Calculated properties

Within DFT (PBE), the (11-20) surface of Al2AsBi [P3m1, trigonal] (slab thickness = 12.8 Å) is found to have a valence band maximum below the vacuum level of 4.41 eV.
Within DFT-LDA, a two-dimensional structure of MnP2SnS6 is found to have a valence band maximum below the vacuum level of 5.37 eV.
The (110) surface of CsTlClI [P4mm, tetragonal] (slab thickness = 14.1 Å) was studied in DFT-LDA, where its valence band maximum below the vacuum level equals 5.25 eV.
Within HSE06@PBE, the (110) surface of BeZnO2 [I-42d, tetragonal] (slab thickness = 7.6 Å) is found to have a valence band maximum below the vacuum level of 7.69 eV.
Within vdW-DF-C09, the (11-20) surface of ferroelectric lithium tantalate [R3c, rhombohedral] (slab thickness = 5.1 Å) is found to have a valence band maximum below the vacuum level of 6.33 eV.
Within DFT (PBEsol), the (11-20) surface of silver indium telluride [R3m, rhombohedral] (slab thickness = 9.3 Å) is found to have a valence band maximum below the vacuum level of 5.00 eV.
Within DFT (PBEsol), the (111) surface of cesium tin(IV) iodide [Fm-3m, cubic] (slab thickness = 13.3 Å) is found to have a valence band maximum below the vacuum level of 5.62 eV. Measurements on Cs2SnI6 (Fm-3m) find an ionisation energy of 5.94 eV (powder, 300 K, UPS).
The (110) surface of Pb3S2Se [I4/mmm, tetragonal] (slab thickness = 9.0 Å) was studied in DFT-LDA, where its valence band maximum below the vacuum level equals 4.68 eV.
Within r2SCAN+D3(BJ), a two-dimensional structure of β-gallium selenide [P63/mmc, hexagonal] (2L) is found to have a valence band maximum below the vacuum level of 5.77 eV. As measured, GaSe (P-6m2) has an ionisation energy of 5.4 eV (ultraviolet photoemission in ultrahigh vacuum).
Within PBE0@PBE, the (11-20) surface of NaBiTe2 [R3m, rhombohedral] (slab thickness = 10.5 Å) is found to have a valence band maximum below the vacuum level of 5.71 eV.
Within TPSS, a two-dimensional structure of ordered HfSe0.75S1.25 is found to have a valence band maximum below the vacuum level of 5.92 eV.
Within DFT-LDA, a sheet of tetradymite-type Sb2SeTe2 [R-3m] (2 layers) is found to have a valence band maximum below the vacuum level of 4.82 eV.
The (110) surface of diamond (carbon) (6.3 Å slab, dangling bonds saturated with H) was studied in DFT-LDA, where its valence band maximum below the vacuum level equals 3.64 eV.
A two-dimensional structure of ordered Hf0.5Zr0.5S2 [P21/m, monoclinic] (1L) was studied in PBE+D3(BJ), where its valence band maximum below the vacuum level equals 6.36 eV.
Within DFT (PBE), the (11-20) surface of Cs3HBr2 [P-6m2] (9.8 Å film) is found to have a valence band maximum below the vacuum level of 3.81 eV.
Within DFT (PBE), the (010) surface of ordered PbS0.6Se0.4 [Immm, orthorhombic] (slab thickness = 9.2 Å) is found to have a valence band maximum below the vacuum level of 4.50 eV.
The (100) surface of ordered In0.5Al0.5N [Pna21, orthorhombic] (slab thickness = 5.7 Å) was studied in DFT-LDA, where its valence band maximum below the vacuum level equals 5.68 eV.
A two-dimensional structure of rhombohedral boron nitride (1L) was studied in rev-vdW-DF2, where its valence band maximum below the vacuum level equals 5.97 eV.
The (110) surface of zinc-blende hafnium carbide (slab thickness = 7.1 Å) was studied in DFT (PBE), where its valence band maximum below the vacuum level equals 3.35 eV.
The (11-20) surface of CdSnS3 [R-3, rhombohedral] (slab thickness = 6.6 Å) was studied in DFT (PBEsol), where its valence band maximum below the vacuum level equals 6.27 eV.
The (11-20) surface of Hf2PtNiSn2 [R3m, rhombohedral] (slab thickness = 4.4 Å) was studied in PW91, where its valence band maximum below the vacuum level equals 3.99 eV.
A sheet of Sb2Se3 [Pnma] (2 layers) was studied in HSE06@PBE, where its valence band maximum below the vacuum level equals 5.25 eV. Experiment gives Sb2Se3 (orthorhombic, Pbnm setting, Pnma) an ionisation energy of 5.13 eV ((100) face, XPS valence band edge and secondary electron cut-off).
The (100) surface of AlNO4 [P21, monoclinic] (slab thickness = 7.8 Å) was studied in DFT-LDA, where its valence band maximum below the vacuum level equals 8.29 eV.
Within DFT (PBEsol), the (0001) surface of Sc2O3 [P-3m1] (11.1 Å film) is found to have a valence band maximum below the vacuum level of 7.01 eV.